First-principles data

## Y3Sc3Al2N8 (R3m), -1.5% uniaxial strain along [1-100]
HSE06 results
computed min. direct gap: 1.779 eV
E<sub>strained</sub> − E<sub>unstrained</sub>: 2.485 meV per atom
longitudinal stress in uniaxial tension (+) or compression (−): -4.615 GPa

## hexagonal LaNiGe (P6<sub>3</sub>/mmc)
TM results
remark: doubtful: it includes the strain energy of another functional's geometry
enthalpy of formation: -0.72 eV per atom

## tetragonal LaCoPb (P4/nmm)
PBEsol results
DOS near E<sub>F</sub> (about ±0.2 eV): 0.983 states/eV per atom
spin polarization near the Fermi level: -10.35 %
highest spin moment of any atom: 0.888 μB
atomic orbital magnetic moment (most magnetic element): 0.091 μB
Voigt–Reuss–Hill shear modulus: 19.37 GPa
polycrystalline Young's modulus (Hill): 52.74 GPa

## cubic ordered CdS<sub>0.25</sub>Te<sub>0.75</sub> (P-43m), using the Hg<sub>4</sub>STe<sub>3</sub> cell parameters
HSE06 results
computed E<sub>g</sub>: 1.37 eV

## monoclinic PdSiSe<sub>3</sub> (C2/m), +1% strain applied along the [100] axis
r2SCAN+rVV10 results
CBM effective mass: 0.38 m₀

## Sr2Ge3O8 (C2/m)
B3LYP results
computed min. direct gap: 5.280 eV

## tetragonal V<sub>4</sub>W (I4/m)
HSE06 results
elastic stiffness constant C<sub>33</sub>: 356.7 GPa
elastic stiffness constant C<sub>44</sub>: 14.82 GPa
Hill-averaged Poisson ratio: 0.429
polycrystalline longitudinal sound velocity: 5.372 km s⁻¹
speed of sound (shear waves, polycrystal): 1.889 km s⁻¹
elastic-constant Debye temperature T<sub>D</sub>: 267.9 K

## titanite-type CaGe<sub>2</sub>O<sub>5</sub> (C2/c)
HSE06 results
computed E<sub>g</sub>: 4.63 eV

## trigonal BaTiSe<sub>3</sub> (P3m1), under +1.5% shear between [0001] and [11-20]
GW (G0W0 from PBEsol) results
computed min. direct gap: 1.363 eV
expt.: unstrained BaTiSe3 (P31c): band gap 0.2 eV (lowest absorption edge in polarised infrared transmission)

## tetragonal BaAgGa<sub>3</sub> (I4mm), under +2.25% shear between [001] and [100]
r2SCAN results
DOS near E<sub>F</sub> (about ±0.2 eV): 0.400 states/eV per atom
E<sub>strained</sub> − E<sub>unstrained</sub>: 1.390 meV per atom
shear stress component: 0.804 GPa

## orthorhombic K<sub>2</sub>SiAs<sub>2</sub> (Ibam)
DD-r2SCANH results
computed min. direct gap: 2.452 eV

## In4Ga3AlP8 (P-4m2)
r2SCAN+rVV10 results
m<sub>h</sub>* (harmonic average over directions): 0.223 m₀

## AgFe2SbTe4 (Ama2)
HSE06 results
remark: not the ground state
highest spin moment of any atom: 3.620 μB

## orthorhombic In<sub>3</sub>Sn<sub>5</sub> (Pmmm)
MS-PBEl results
DOS near E<sub>F</sub> (about ±0.2 eV): 0.469 states/eV per atom

## rhombohedral VPt<sub>2</sub>S<sub>6</sub> (R-3), FM state
r2SCAN+rVV10 results
magnetic moment per atom: 0.12 μB/atom

## tetragonal La<sub>3</sub>Mn<sub>2</sub>N<sub>3</sub>P<sub>2</sub> (I4/mmm)
HSE06 results
volume: 15.6 Å^3/atom

## monoclinic La<sub>3</sub>AsS<sub>3</sub> (P2<sub>1</sub>/m), +1.6% strain applied along the [001] axis
PBEsol results
computed min. direct gap: 0.204 eV

## cubic LiMgPtAs (F-43m)
rMS-RPBEl results
DOS near E<sub>F</sub> (about ±0.2 eV): 0.147 states/eV per atom

## rhombohedral Ag<sub>2</sub>Cr<sub>3</sub>TaS<sub>8</sub> (R-3m), collinear up-up-down state
sX-LDA results
magnetic moment per atom: 0.21 μB/atom

## triclinic C<sub>14</sub>H<sub>16</sub>P<sub>2</sub>S<sub>6</sub> (P-1), at 4 GPa
HSE06+D3(BJ) results
computed min. direct gap: 0.955 eV

## orthorhombic Sc<sub>2</sub>NiSi<sub>4</sub> (Ibam)
PBEsol results
DOS near E<sub>F</sub> (about ±0.4 eV): 0.506 states/eV per atom

## rhombohedral SrTiH<sub>4</sub> (R-3m), at 2 GPa
r2SCAN results
DOS near E<sub>F</sub> (about ±0.2 eV): 0.323 states/eV per atom

## monoclinic Rb<sub>2</sub>AgTlF<sub>6</sub> (C2/m), [100] axis strained by +2%, remaining dimensions unchanged
PBEsol results
E<sub>strained</sub> − E<sub>unstrained</sub>: 0.755 meV per atom
longitudinal stress in uniaxial tension (+) or compression (−): 1.163 GPa

## Be2Cl3I (Cm)
r2SCAN+D3(BJ) results
computed min. direct gap: 5.952 eV

## tetragonal AlGeTaO6 (P4_2nm), uniaxially strained by +1% along [001]
PBEsol results
computed min. direct gap: 1.893 eV

## AgBiS (P1), at 2 GPa
r2SCAN results
volume: 25.1 Å^3/atom

## tetragonal MoCo<sub>3</sub> (P4/mmm)
LDA results
remark: doubtful: it includes the strain energy of another functional's geometry
enthalpy of formation: 0.05 eV per atom
expt.: MoCo3 (P63/mmc): formation enthalpy -21.2 kJ/mol, or -0.05493 eV/atom (298 K, solid-electrolyte emf data)

## chalcopyrite ZnGeP<sub>2</sub> (I-42d)
GAM results
volume: 20.5 Å^3/atom
expt.: volume 20.05 Å³/atom (diffraction)

## NaIn2I3 (Immm)
PBEsol results
volume: 37.5 Å^3/atom

## triclinic CH<sub>3</sub>N<sub>3</sub>O<sub>2</sub>Se (P-1)
r2SCAN+D3(BJ) results
enthalpy of formation: 0.06 eV per atom

## W3TiC2Ge2 (P3m1)
PBEsol results
frequency of the lowest Γ-point optical mode (negative values denote imaginary frequencies): 70.44 cm-1

## AgCuHgGeS4 (Ama2), on the lattice of AgCuHgGeSe4
N12 results
remark: doubtful: a control may not isolate what it is meant to, or may not be quite as described
DOS near E<sub>F</sub> (about ±0.4 eV): 0.423 states/eV per atom